Computed values

Calculations on ZnMgLaCa in P4mm, No. 99 with r2SCAN meta-GGA yield a shear modulus of 15.6 GPa, a Young's modulus of 40.4 GPa, a Poisson ratio of 0.30, a density of 3.92 g/cm³, a hydrostatic bulk modulus of 33.4 GPa and a universal anisotropy index of 3.7.
With r2SCAN+rVV10, we obtain for PtS2 in R-3m, No. 166 a calculated least direct gap with spin-orbit coupling of 1.60 eV.
Calculations on Sc3MgC in Pmmm with r2SCAN meta-GGA yield a mean Bader charge (Sc) of 1.17 e, a mean Bader charge (Mg) of -1.03 e and a mean Bader charge (C) of -2.49 e.
With r2SCAN+rVV10, we obtain for BiSc5Sb4 in Immm, No. 71 a bulk modulus of 71 GPa.
Calculations on FeTi2Sb in P21/m, No. 11 with r2SCAN meta-GGA yield a calculated band gap of 0.00 eV.
With r2SCAN meta-GGA, we obtain for Pd5NiSe8 in F-43m, No. 216 an interband ε2 (3 eV) of 10 and an interband ε2 (5 eV) of 4.3.
With r2SCAN meta-GGA, we obtain for B20 OsSi a volume of 13.5 Å³/atom. As measured, it has a volume of 13.22 Å³/atom (diffraction).
Calculations on PaYBa2O6 in C2/m, No. 12 with r2SCAN meta-GGA yield a hole mass (at 7° from the normal to the bc plane) of 0.95 m_e, a hole mass (at 7° from c) of 2.5 m_e and a hole mass (along b) of 2.6 m_e.
With r2SCAN shifted to the HSE06 gap, we obtain for Ga2InN3 in Cmc21, No. 36 a refractive index at long wavelengths of 2.35, an electronic permittivity of 5.51, a refractive index at 589 nm of 2.56, a birefringence at long wavelengths of 0.019, a birefringence at 589 nm of 0.009 and an onset of direct absorption at 1 per μm of 2.18 eV. In the lab, Ga2InN3 (alloy, P63mc) shows an electronic permittivity of 5.48 (film, NIR-UV spectroscopic ellipsometry).
With r2SCAN meta-GGA, we obtain for La2IrGe3 in Pmm2 an interband ε2 (0.5 eV) of 58, an interband ε2 (0.75 eV) of 36, an interband ε2 (1 eV) of 30, an interband ε2 (1.25 eV) of 23, an interband ε2 (1.5 eV) of 20 and an interband ε2 (2 eV) of 18.
With r2SCAN+rVV10, we obtain for C12H15N3S in P-1 an electrons per atom (filled shells, C 2p) of 2.8, a band centre from the valence band top (filled shells, C 2p) of -4.97 eV, an electrons per atom (filled shells, H 1s) of 0.7, a band centre from the valence band top (filled shells, H 1s) of -5.75 eV, an electrons per atom (filled shells, N 2p) of 3.5 and a band centre from the valence band top (filled shells, N 2p) of -5.63 eV.
Calculations on K-form P4N4Cl8 with r2SCAN+rVV10 yield an elastic constant (C11) of 29.0 GPa, an elastic constant (C12) of 5.8 GPa, an elastic constant (C13) of 2.9 GPa, an elastic constant (C33) of 28.6 GPa, an elastic constant (C44) of 6.1 GPa and an elastic constant (C66) of 11.3 GPa.